Simulation summary

GaInS2, two-dimensional (2D) nanosheet; DFT (PBEsol); maximum zone-centre phonon frequency ω_max of the modelled cell: 342.6 1/cm; ΔE_mix vs. isostructural 2D GaS and 2D InS: 12.58 meV/atom
NiO, slab model of the (001) surface, ~8 Å thick, outermost Ni replaced by Zn; DFT (PBE); D(E) averaged from about 0.2 eV below to about 0.2 eV above EF: 0.137 states/eV per atom; spin polarisation in the vicinity of the Fermi level: -2.24 %; maximum site-projected spin moment: 1.524 Bohr magnetons
monoclinic Si4Ti3Zr [Pm], Na at the Zr position (Na_{Zr}), (100) biaxial strain ε∥ = -2.4% (ordered-cell indexing), 1 of 4 sublattice sites; DFT (PBE); D(E) averaged from about 0.4 eV below to about 0.4 eV above EF: 0.436 states/eV per atom
ReO3-type O3W, neutral interstitial W (W_{i}), 32-atom host supercell; DFT (PBEsol); theoretical largest gap near EF: 0.859 eV; theoretical HOMO-LUMO gap: 0.000 eV [experiment: undoped O3W (phase not stated): band gap = 2.8 eV (orthorhombic)]
orthorhombic Ba3S6Sc2 [Fmmm], La at the Ba position (La_{Ba}) (13-fold site), substitution level 1/9; DFT (PBEsol); lattice parameter a: 6.923 angstrom; b lattice parameter: 6.927 angstrom; c lattice constant: 24.22 angstrom; ⟨dNN⟩ (dopant site, 13-fold coordination): 3.393 angstrom; per-atom volume change ΔV/V0: -1.538 %
tetragonal CoNiSi4 [P4/mmm]; AM05; D(E) averaged from about 0.4 eV below to about 0.4 eV above EF: 0.184 states/eV per atom
GaAl2N3 [Cm], neutral Al vacancy (site 4 of 4), 36-atom cell; DFT (PBEsol); total spin moment per cell: 3.001 Bohr magnetons; maximum site-projected spin moment: 0.434 Bohr magnetons
rhombohedral Co6Ni3Ta2V [R3m]; r2SCAN meta-GGA (remark: doubtful); average volume per atom: 12 Å^3/atom
O2V, slab model of the (100) surface, thickness t ≈ 11 Å; r2SCAN meta-GGA; D(E) averaged from about 0.2 eV below to about 0.2 eV above EF: 0.328 states/eV per atom; spin polarisation in the vicinity of the Fermi level: 100 %; maximum site-projected spin moment: 1.061 Bohr magnetons
rock-salt PbTe, neutral Pb-on-Te antisite defect (Pb_{Te}), 32-atom host supercell; r2SCAN meta-GGA; average nearest-neighbor outward relaxation at the defect site: 0.019 angstrom; largest host-atom relaxation distance: 0.019 angstrom
hexagonal HfN2Ti [P-6m2], neutral Hf vacancy (V_{Hf}), 36-atom host supercell; DFT (PBE); D(E) averaged from about 0.4 eV below to about 0.4 eV above EF: 0.304 states/eV per atom
rhombohedral Ni2SiTeY2 [R3m]; DFT (PBE); theoretical min. direct gap: 0.765 eV
IrO2 [P42/mnm], (100) surface, 9.1 Å film; DFT (PBE); mean nearest-neighbour distance: 1.960 angstrom; vertical distance between the film's topmost and bottommost nuclei: 8.770 angstrom; shortest interatomic distance d_min: 1.949 angstrom
triclinic O12Se3Te [P-1]; DFT (PBE); average volume per atom: 11 Å^3/atom
tetragonal CuO(101) surface [P42/mmc], film 10.2 angstroms in thickness; rev-vdW-DF2; D(E) averaged from about 0.2 eV below to about 0.2 eV above EF: 0.587 states/eV per atom
tetragonal Fe3Pt3ScTa [P-4m2], -1% biaxial strain in the (001) plane; DFT (PBE); D(E) averaged from about 0.4 eV below to about 0.4 eV above EF: 0.682 states/eV per atom; spin polarisation in the vicinity of the Fermi level: -73.38 %; maximum site-projected spin moment: 2.279 Bohr magnetons
BV, slab model of the (110) surface, thickness t ≈ 8 Å; WC; D(E) averaged from about 0.2 eV below to about 0.2 eV above EF: 0.767 states/eV per atom
Nb(110) surface, film 7.0 angstroms in thickness; DFT (PBEsol); work function φ: 4.3 eV [experiment: work function = 4.63 eV ((110) face)]
rutile GeO2(100) surface [P42/mnm], film 11.1 angstroms in thickness; LAK; ionization energy: 8.9 eV
body-centered tetragonal Sn [I4/mmm]; MACE-MPA-0 (machine-learned potential) (remark: doubtful: it relaxed to a cell whose proportions differ from the given one's by over 8%); average volume per atom: 27 Å^3/atom [experiment: volume = 29.51 Å³/atom (diffraction)]
Ge5Si [I-4m2], (100) surface, 4.0 Å film, hydrogen-capped; DFT-LDA; EA: 3.2 eV
ZrSi2-type Ge2Hf; DFT (PBEsol); D(E) averaged from about 0.2 eV below to about 0.2 eV above EF: 0.268 states/eV per atom
rhombohedral As2Ga2In3P3(11-20) surface [R3m], film 4.1 angstroms in thickness; r2SCAN+D3(BJ); EA: 3.6 eV
zinc-blende HgSe [F-43m], (110) surface, 6.5 Å film; r2SCAN meta-GGA; theoretical min. direct gap: 0.911 eV [experiment: bulk HgSe (F-43m): band gap = 0.0 eV (zero-gap material)]
tetragonal BaHf2O6Sr [P4/mmm]; r2SCAN meta-GGA; average volume per atom: 14 Å^3/atom
β-Ga2O3(100) surface [C2/m], film 6.1 angstroms in thickness; r2SCAN meta-GGA (remark: doubtful: it includes the strain energy of another functional's geometry); surface energy σ: 0.7 J/m2
rock-salt CZr; WC (remark: doubtful: it includes the strain energy of another functional's geometry); formation enthalpy: -1.0 eV atom⁻¹ [experiment: formation enthalpy = -184.6 kJ/mol (fcc, 298 K)]
cubic AuCdLi2 [Fm-3m], Ag at the Cd position (Ag_{Cd}), substitution level 1/8; DFT (PBEsol); energy of substitution: 0.2 eV
monoclinic InN2Sc(010) surface [C2/m], film 8.2 angstroms in thickness; DFT (PBEsol); work function φ: 4.0 eV
monoclinic BaSSe(010) surface [Cc], film 9.8 angstroms in thickness; r2SCAN meta-GGA; ionization energy: 4.5 eV
CdZn3S2O2 [Amm2]; DFT-LDA; average volume per atom: 17 Å^3/atom
CuCr2Se4 [I41/amd]; AM05; D(E) averaged from about 0.4 eV below to about 0.4 eV above EF: 0.354 states/eV per atom; spin polarisation in the vicinity of the Fermi level: 66.79 %; maximum site-projected spin moment: 2.805 Bohr magnetons [experiment: CuCr2Se4 (spinel, Fd-3m): ordered moment = 2.8079 μB (for Cr, 4.2 K, B site)]